DFT results

| Formula | Symmetry | System | Functional | Atomic volume [Å³ per atom] | measured |
|---|---|---|---|---|---|
| Ga₃Al₂P₄Sb | R3m | - | r2SCAN meta-GGA | 21.9 | - |
| rhombohedral LaAlO3 | R-3c | -3% biaxial strain in the (0001) plane | r2SCAN+D3(BJ)-ATM | 10.3 | unstrained LaAlO3 (R-3c): volume 10.85 Å³/atom (diffraction) |
| NbAu2Zn3 | P4/mmm | - | AM05 | 15.4 | - |
| ZrTiTe₄ | P2/m | [001] axis strained uniaxially by -1% | HSE06+D3(BJ) | 25.9 | - |